Computed values

LDA predicts that rock-salt KCl has an elastic constant C44 of 6.36 GPa, a Poisson's ratio (Hill average) of 0.293, a longitudinal speed of sound in a polycrystal of 4.276 km/s, a transverse speed of sound in a polycrystal of 2.315 km/s and an elastic Debye temperature of 252.8 K. Experimentally, it has a C44 of 6.5 GPa (single crystal), a Poisson's ratio of 0.27 (sylvite), a longitudinal speed of sound of 3.933 km/s (rock salt, 295 K, Hill average from single-crystal elastic constants, ultrasonic pulse), a transverse speed of sound of 2.17 km/s (from the shear modulus and density) and a Debye temperature of 227 K (from elastic constants at ordinary temperatures).
SevenNet-0 (machine-learned potential) gives HfTi2GeC4 (space group #156) (remark: doubtful: it relaxed to a cell whose proportions differ from the given one's by over 8%) an elastic constant C44 of 54.68 GPa, a Poisson's ratio (Hill average) of 0.384, a longitudinal speed of sound in a polycrystal of 5.136 km/s, a transverse speed of sound in a polycrystal of 2.232 km/s and an elastic Debye temperature of 317.1 K.
PBEsol predicts that CuAuZnGeS4 (space group #82) has an elastic constant C44 of 26.99 GPa, a highest zone-centre vibration of the computed cell of 345.4 cm⁻¹, a Poisson's ratio (Hill average) of 0.362, a longitudinal speed of sound in a polycrystal of 4.519 km/s, a transverse speed of sound in a polycrystal of 2.100 km/s and an elastic Debye temperature of 262.0 K.
PBEsol predicts that HfZnNiAl (space group #216) has an elastic constant C44 of 68.51 GPa, a Drude plasma energy (mean over directions) of 5.172 eV, a resistivity times mean free path, ρλ (mean over directions) of 12.07 10⁻¹⁶ Ω m², a Poisson's ratio (Hill average) of 0.349, a longitudinal speed of sound in a polycrystal of 4.746 km/s and a transverse speed of sound in a polycrystal of 2.283 km/s.